First-principles data

sX-LDA predicts that a (101) slab of Cu2ZnI4 (copper zinc iodide) (space group I-42m) (5.3 Å thick film) has a computed band gap E_g of 3.82 eV. Measurements on Cu2ZnI4 (I-42m) find a band gap of 3.1 eV (film, optical absorption).